Compound & Space group & System & Method & Remark & Atomic volume [Å3/atom] & experimental value \\
\hline
HfO$_{6}$SnSr$_{2}$ & P4/mcc, No. 124 & - & DFT (r2SCAN) & - & 13 & - \\
CuGaS$_{2}$ & P4/mmm, No. 123 & -1.6% uniaxial strain along [001] & PBE+D3(BJ) & - & 15 & unstrained CuGaS2 (I-42d): volume 18.72 Å³/atom (diffraction) \\
AlF$_{4}$Tl & I4/mcm, No. 140 & -0.75% biaxial strain in the (110) plane & PET-OMat-S (machine-learned potential) & - & 14 & unstrained AlF4Tl (I4/mcm): volume 14.11 Å³/atom (diffraction) \\
HfSn3O8 & P-4m2 & - & WC & - & 11 & - \\
FeO$_{3}$Tl & R$\bar{3}$c, No. 167 & -2% biaxial strain in the (10-10) plane & MACE-MPA-0 (machine-learned potential) & - & 12 & unstrained FeO3Tl (Pnma): volume 11.28 Å³/atom (diffraction) \\
AlO$_{6}$Y$_{3}$ & Cm, No. 8 & - & DFT-PBEsol & - & 14 & - \\
CGe & P6$_{3}$/mmc, No. 194 & - & MACE-MPA-0+D3(BJ) (machine-learned potential) & - & 15 & - \\
Co$_{2}$Si & P6$_{3}$/mmc, No. 194 & at 3 GPa & PET-OMat-S (machine-learned potential) & - & 11 & Co2Si (Pnma) at ambient pressure: volume 10.89 Å³/atom (diffraction) \\
Co$_{2}$HfSi$_{2}$ & I4/mmm, No. 139 & at 16 GPa & DFT-PBE & - & 13 & - \\
O$_{4}$SiSn & Cmmm, No. 65 & -1.5% biaxial strain in the (010) plane & MACE-MPA-0 (machine-learned potential) & - & 10 & - \\
Ta2NbPO2 & Pm & - & SevenNet-l3i5 (machine-learned potential) & doubtful: it relaxed to a cell whose proportions differ from the given one's by over 8% & 13 & - \\
wurtzite GaP & P63mc & - & DFT-PBE & - & 21 & GaP (F-43m): volume 20.24 Å³/atom (diffraction) \\
CuSn2ZnO4 & P4mm & - & PBE+D3(BJ) & - & 14 & - \\
Ba$_{3}$I$_{4}$O$_{2}$Sr & Cm, No. 8 & - & DFT-PBE & - & 37 & - \\
HgP$_{2}$ & P4$_{3}$2$_{1}$2, No. 96 & - & DFT-PBEsol & - & 23 & - \\
SiGe7 & Pmm2 & - & GFN1-xTB (tight binding) & - & 24 & - \\
W$_{9}$Zr & P$\bar{6}$m2, No. 187 & - & PET-MAD-S 1.6 (machine-learned potential) & - & 17 & - \\
MoIrO6 & P4/mmm & - & DFT-PBE & - & 14 & - \\
C$_{5}$WZr$_{4}$ & R$\bar{3}$m, No. 166 & -1.5% uniaxial strain along [0001] & MACE-MPA-0 (machine-learned potential) & - & 12 & - \\
Cr$_{3}$O$_{8}$Tl$_{2}$V & R$\bar{3}$m, No. 166 & - & PBE+U & - & 13 & - \\
O$_{3}$SiZn & Ibam, No. 72 & - & rigid-ion Morse (force field) & - & 14 & O3SiZn (C2/c): volume 11.05 Å³/atom (diffraction) \\
S$_{2}$SnZn & R$\bar{3}$m, No. 166 & +3% uniaxial strain along [0001] & DFT (LDA) & - & 24 & - \\
CaCu5-type Co$_{5}$La & - & -1% biaxial strain in the (0001) plane & SevenNet-l3i5 (machine-learned potential) & - & 14 & unstrained Co5La (P6/mmm): volume 14.96 Å³/atom (diffraction) \\
EuNdC5 & C2/c & - & PBE+U & - & 15 & - \\